Q: What does DFT-PBE give for rutile HfO₂ (+3.6% [100] uniaxial strain)?
A: The calculated minimum direct energy gap is 4.021 eV.
Measurements on unstrained HfO2 (monoclinic, P21/c) find a smallest direct gap of 5.61 eV (powder, 300 K, diffuse reflectance).

Task: estimate the DFT-PBEsol result for Ga₃InN₃As (No. 156) (+1.2% [0001] uniaxial strain).
Answer: lattice parameter a 3.427 Å, c-axis lattice parameter 11.76 Å, calculated density 6.120 g cm⁻³, mean nearest-neighbour distance 2.040 Å, shortest center-to-vertex distance in the As coordination polyhedron 2.345 Å and largest As–ligand distance in the first coordination shell 2.524 Å

Q: What does DFT-PBE give for a sheet of CoTe2 (+1% biaxial strain in its plane)?
A: The mean nearest-neighbour distance is 2.555 Å, the thickness excluding van der Waals radii is 2.874 Å, the shortest center-to-vertex distance in the Te coordination polyhedron is 2.555 Å and the largest Te–ligand distance in the first coordination shell is 2.555 Å.

Q: What does DFT-PBE give for Ti4Si3Ge (P2/m) (-1% biaxial strain in the (100) plane)?
A: The atomic volume is 14.9 Å³ per atom.